DFT results

Sn5Ge3O8 in Cm / optB86b-vdW (remark: doubtful: it includes the strain energy of another functional's geometry) / formation energy: -1.39 eV/atom
CdO, sheet, -2.4% biaxial strain in its plane / PBE+D3(BJ) / highest zone-center phonon frequency of the computed cell: 512.9 cm-1 / strain energy: 13.44 meV per atom / average in-plane stress σ2D (+ tensile, − compressive): -1.890 N/m
O6 Pb2 Ti1 Zr1 in P4mm, tetragonal / PBEsol / calculated minimum vertical band gap: 2.806 eV
rock-salt NbC, -0.8% equibiaxial strain in (001) / LDA / average volume per atom: 10.7 Å3/atom; vs experimental value: unstrained NbC (Fm-3m): volume 11.16 Å³/atom (diffraction)
Bi1 In1 S2 in P-6m2, hexagonal / PBEsol / average volume per atom: 27.9 Å3/atom
L12 PdAu3 in Pm-3m, cubic / CHGNet 0.3.0 (machine-learned potential) / bulk modulus B: 146 GPa
Ag2 S1 in Pn-3m, cubic / PBEsol / calculated band gap: 1.64 eV; vs experimental value: Ag2 S1 (α): band gap 1.0 eV (approximate)
NbW2MoSe8 in Imm2, +0.75% biaxial strain in the (010) plane / optB88-vdW (remark: doubtful) / D(E) averaged from about 0.4 eV below to about 0.4 eV above EF: 0.280 states/eV per atom
face-centered cubic Au, uniaxially strained by +1.6% along [001] / EAM (force field) / strain energy: 0.765 meV per atom / uniaxial stress (+ tensile, − compressive): 1.007 GPa
Se1 Te3 Zn4 in R3m, rhombohedral, uniaxially strained by -1.5% along [0001] / PBE / calculated minimum vertical band gap: 0.662 eV
O6 Se2 Sn1 in Pa-3, cubic, uniaxially strained by -1.5% along [001] / HSE06@PBE / calculated minimum vertical band gap: 4.729 eV
LaTiO2Se in P4/mmm / r2SCAN / formation energy: -2.57 eV/atom